{"formula": "TiVO4", "sg": "C2/c", "xc": "PBE", "shortest interatomic distance involving V [angstrom]": 1.810}
{"formula": "SnC9Si6", "sg": "P3m1", "xc": "PBE", "formation enthalpy [eV/atom]": 0.46}
{"formula": "Tm2RuCo2Ga9", "sg": "Cmcm", "xc": "PBE", "formation enthalpy [eV/atom]": -0.48}
{"formula": "HfO2", "sg": "P42/nmc", "case": "at 8 GPa", "xc": "PBE", "remark": "without LO-TO splitting", "highest optical phonon frequency at Γ [cm^-1]": 682, "experiment": "HfO2 (P21/c) at ambient pressure: highest zone-centre phonon = 773 cm⁻¹ (Raman scattering)"}
{"formula": "W2TeO9", "sg": "P-3m1", "xc": "PBE", "remark": "doubtful", "direction-averaged hole mass m_h (harmonic mean) [m0]": 1.551}
{"formula": "MgCdHgSe3", "sg": "P3m1", "case": "-0.8% biaxial strain in the (11-20) plane", "xc": "HSE06@PBE", "theoretical bandgap [eV]": 1.04}
{"formula": "willemite-II Si3N4", "sg": "I-43d", "xc": "revPBE+D3(BJ)", "theoretical bandgap [eV]": 4.08, "experiment": "Si3N4 (amorphous): band gap = 5.0 eV (298 K)"}
{"formula": "MgZnHfSnO6", "sg": "R3", "case": "+2.4% uniaxial strain along [0001]", "xc": "HSE06@PBE", "theoretical bandgap [eV]": 4.93}
{"formula": "La5Pb3Cl", "sg": "P63/mcm", "xc": "r2SCAN", "remark": "without LO-TO splitting", "highest optical phonon frequency at Γ [cm^-1]": 201}
{"formula": "GdTiO3", "sg": "Pm-3m", "xc": "MACE-MPA-0 (machine-learned potential)", "formation enthalpy [eV/atom]": -3.20}
{"formula": "ordered Ca0.5Sr0.5O2", "sg": "I422", "xc": "CHGNet 0.3.0 (machine-learned potential)", "volume [Å^3/atom]": 12.6}
{"formula": "MnFe2", "sg": "P-3m1", "case": "-0.75% biaxial strain in the (0001) plane", "xc": "MACE-MPA-0 (machine-learned potential)", "elastic strain energy [meV/atom]": 1.280, "average in-plane stress (tensile positive) [GPa]": -2.509}
{"formula": "Rh2NiCu2Al5", "sg": "C2/m", "case": "+0.8% uniaxial strain along [010]", "xc": "RPBE", "density of states within about 0.2 eV of the Fermi energy [states/eV per atom]": 0.333, "elastic strain energy [meV/atom]": 0.578, "applied uniaxial stress (σ > 0 for tension) [GPa]": 1.561}
{"formula": "Sr2MnO3", "sg": "Immm", "xc": "PBE", "magnetic moment per atom [μB per atom]": 0.58}
{"formula": "ScGa3O6", "sg": "Cm", "xc": "LDA", "remark": "doubtful", "direction-averaged hole mass m_h (harmonic mean) [m0]": 1.039}
{"formula": "MgPbSSe", "sg": "R3m", "xc": "PET-OMAD-S (machine-learned potential)", "formation enthalpy [eV/atom]": -0.92}
{"formula": "Fe", "sg": "Fm-3m", "xc": "PBEsol", "remark": "doubtful", "density of states within about 0.2 eV of the Fermi energy [states/eV per atom]": 1.631, "average Fermi velocity [10⁵ m/s]": 3.748, "Voigt–Reuss–Hill shear modulus [GPa]": 189.5, "Hill-averaged Young's modulus [GPa]": 474.8, "c11 [GPa]": 472.1, "c12 [GPa]": 243.7, "experiment": "Fe (Im-3m): shear modulus = 81.4 GPa (polycrystal, 293 K, soft), Young's modulus = 210 GPa (99% Fe)"}
{"formula": "4H-SiC", "sg": "P63mc", "case": "+4.5% biaxial strain in the (0001) plane", "xc": "PBE", "elastic strain energy [meV/atom]": 69.10, "average in-plane stress (tensile positive) [GPa]": 21.45}
{"formula": "W2AuAl5", "sg": "P4/mmm", "case": "+0.5% biaxial strain in the (001) plane", "xc": "PBE", "remark": "doubtful", "density of states within about 0.2 eV of the Fermi energy [states/eV per atom]": 0.203}
{"formula": "CoPd2Ni3", "sg": "Amm2", "xc": "PBE", "magnetic moment per atom [μB per atom]": 0.75}
{"formula": "η-W6Ni6C", "xc": "PBE", "formation enthalpy [eV/atom]": -0.09}
{"formula": "ordered CdS0.4Se0.4Te0.2", "sg": "I-4m2", "case": "-3% uniaxial strain along [001]", "xc": "PBEsol", "volume [Å^3/atom]": 27.6}
{"formula": "ordered In0.5Ga0.5N", "sg": "P-4m2", "case": "-3% biaxial strain in the (001) plane", "xc": "PBE", "perpendicular strain ε_⊥ along the (001) normal [%]": 3.253}
{"formula": "Co8Ni5B4", "sg": "Cmmm", "xc": "PBE", "maximum spin magnetic moment on a single atom [μ_B]": 1.110}